{"compound": "hexagonal LuYIr₆C₄", "space_group": "P6/mmm, No. 191", "method": "revPBE", "density of states within about 0.4 eV of the Fermi level [states/eV per atom]": 0.474}
{"compound": "orthorhombic SnGeSi₂O₈", "space_group": "Imm2, No. 44", "method": "r2SCAN meta-GGA", "computed band gap [eV]": 3.6}
{"compound": "hexagonal SiGeO₄", "space_group": "P6₃mc, No. 186", "method": "DFT (PBEsol)", "density [g/cm³]": 2.359, "mean distance to the nearest neighbour [Å]": 1.638, "lattice constant a [Å]": 5.475, "lattice constant c [Å]": 8.935, "mean distance from Si to its 4 nearest neighbours [Å]": 1.619, "mean distance from Ge to its 4 nearest neighbours [Å]": 1.733}
{"compound": "rhombohedral Ag₂ClBr", "space_group": "R-3m, No. 166", "system": "zinc atom occupying a silver lattice site, biaxially strained by -1.5% in the (0001) plane ({111} in cubic notation), 25% replaced by zinc", "method": "HSE06+D3(BJ)", "computed widest gap near the Fermi level [eV]": 1.129, "computed gap between filled and empty levels [eV]": 0.000}
{"compound": "monoclinic ZrSnS₄", "space_group": "P2/m, No. 10", "system": "ultrathin sheet, 3-layer-thick film", "method": "PBE+D3(BJ)", "ionization potential [eV]": 6.5}
{"compound": "defect chalcopyrite cadmium aluminum selenide", "system": "bismuth atom occupying a cadmium lattice site, 1-in-5 replacement", "method": "HSE06@PBE", "computed widest gap near the Fermi level [eV]": 1.714, "computed gap between filled and empty levels [eV]": 0.708, "net spin moment of the cell [μB]": 1, "largest spin moment on one atom [μB]": 0.213, "expt.": "undoped CdAl2Se4 (I-4): band gap = 3.08 eV (13 K, optical energy gap)"}
{"compound": "orthorhombic ScBi₃O₄Se₂", "space_group": "Amm2, No. 38", "method": "r2SCAN meta-GGA", "remark": "doubtful: it includes the strain energy of another functional's geometry", "formation energy [eV/atom]": -1.6}
{"compound": "cubic KNaGeF₆(110) slab", "space_group": "F-43m, No. 216", "system": "5.9 Å thin film", "method": "DFT (PBE)", "surface energy [J/m2]": 0.3}
{"compound": "monoclinic GaAl₅N₃P₃", "space_group": "Cm, No. 8", "system": "scandium atom occupying an aluminum lattice site (site 1 of 5), 1-in-15 replacement", "method": "PET-OMAD-S (machine-learned potential)", "substitution energy [eV]": -1.1}
{"compound": "hcp Ni", "space_group": "P63/mmc", "method": "DFT (PBEsol)", "magnetic moment [μB/atom]": 0.7, "expt.": "Ni (fcc, Fm-3m): saturation moment per atom = 0.6 μB"}
{"compound": "rhombohedral InAlBi₂(11-20) slab", "space_group": "R-3m, No. 166", "system": "8.5 Å thin film", "method": "DFT (PBE)", "surface energy [J/m2]": 0.3}
{"compound": "tetragonal CaZrPt₆", "space_group": "P4/mmm, No. 123", "system": "neutral calcium-site vacancy, calculated in a cell of 32 atoms", "method": "DFT (PBE)", "density of states within about 0.4 eV of the Fermi level [states/eV per atom]": 0.734}
{"compound": "monoclinic HfZrSe₄", "space_group": "C2/m, No. 12", "system": "ultrathin sheet, 1L", "method": "PBE0@PBE", "electron affinity [eV]": 4.4}
{"compound": "SnGeO4", "space_group": "Pmmm", "method": "SCAN", "formation energy [eV/atom]": -1.8}
{"compound": "orthorhombic Cd₂Br₃Cl", "space_group": "Fmm2, No. 42", "method": "PBE+D3(BJ)", "mean distance from Br to its 2 nearest neighbours [Å]": 2.622}
{"compound": "hcp copper", "space_group": "P6₃/mmc, No. 194", "system": "neutral copper self-interstitial, 36-atom cell, μi = μi(pure element)", "method": "PET-MAD-S 1.6 (machine-learned potential)", "formation energy [eV]": 3.9}
{"compound": "trigonal CrPtTe₂(11-20) slab", "space_group": "P-3m1, No. 164", "system": "4.2 Å thin film", "method": "DFT-LDA", "work function [eV]": 4.6}
{"compound": "2H-germanium carbide(10-10) slab", "system": "film thickness: 11.3 Å, termination: H", "method": "revPBE+D3(BJ)", "ionization potential [eV]": 4.3}
{"compound": "tetragonal caesium silver indium bromide", "space_group": "I4/mmm, No. 139", "system": "neutral interstitial hydrogen atom, 30-atom cell, μi = μi(pure element)", "method": "PET-MAD-S 1.6+D3(BJ) (machine-learned potential)", "formation energy [eV]": 1.4}
{"compound": "tetragonal Ga₂S₂Te", "space_group": "I4₁md, No. 109", "system": "neutral gallium-on-tellurium antisite, calculated in a cell of 30 atoms", "method": "DFT (PBEsol)", "mean outward shift of the defect site's first shell of neighbours [Å]": -0.046, "largest shift of a host atom [Å]": 0.081}
{"compound": "rhombohedral Ti₈C₅", "space_group": "R-3m, No. 166", "method": "DFT (PBE)", "lattice constant a [Å]": 6.134, "lattice constant c [Å]": 14.88, "expt.": "a = 6.115, c = 14.9 Å (trigonal ordered)"}
{"compound": "ilmenite-type lithium metaarsenate", "system": "neutral arsenic-site vacancy, 40-atom cell, μi = μi(pure element)", "method": "DFT-LDA", "remark": "doubtful", "formation energy [eV]": 12.6}
{"compound": "trigonal SiMoN₂", "space_group": "P3m1, No. 156", "system": "neutral molybdenum self-interstitial, calculated in a cell of 36 atoms", "method": "DFT (PBE)", "largest shift of a host atom [Å]": 1.800}
{"compound": "rhombohedral CdMnS₂", "space_group": "R3m, No. 160", "method": "DFT (PBE)", "largest spin moment on one atom [μB]": 4.730}
{"compound": "rhombohedral InAlNSb", "space_group": "R3m, No. 160", "system": "neutral antimony-site vacancy, 28-atom cell, μi = μi(pure element)", "method": "PET-OMAD-S (machine-learned potential)", "formation energy [eV]": 0.5}
{"compound": "rhombohedral Ag₃Zn₂", "space_group": "R-3m, No. 166", "system": "magnesium atom occupying a zinc lattice site, 1-in-14 replacement", "method": "DFT (PBE)", "density of states within about 0.4 eV of the Fermi level [states/eV per atom]": 0.286}
{"compound": "Al2NP", "space_group": "Cm", "system": "neutral Al-on-P antisite, under -2.25% of biaxial strain in the (10-10) plane (on the ordered crystal's own axes), 32-atom cell, from the pure elements", "method": "DFT (PBE)", "formation energy [eV]": 2.1}
{"compound": "orthorhombic BaPb(100) slab", "space_group": "Cmcm, No. 63", "system": "10.6 Å thin film", "method": "DFT (PBE)", "density of states within about 0.2 eV of the Fermi level [states/eV per atom]": 0.928}
{"compound": "rhombohedral SiGe₇", "space_group": "R3, No. 146", "method": "SevenNet-l3i5 (machine-learned potential)", "energy of mixing from Si and Ge in the Ia-3 structure [meV/atom]": -2.249}
{"compound": "theta-Al₂Cu", "space_group": "I4/mcm, No. 140", "method": "DFT (PBE)", "lattice constant a [Å]": 6.056, "lattice constant c [Å]": 4.886, "expt.": "a = 6.07, c = 4.89 Å (khatyrkite, X-ray diffraction)"}
{"compound": "orthorhombic In₅N₄As(100) slab", "space_group": "Imm2, No. 44", "system": "7.3 Å thin film", "method": "DFT (PBE)", "computed band gap [eV]": 0.5}
{"compound": "hexagonal InVP₂Br₂", "space_group": "P-6m2, No. 187", "method": "PBE+D3(BJ)", "density of states within about 0.4 eV of the Fermi level [states/eV per atom]": 0.566}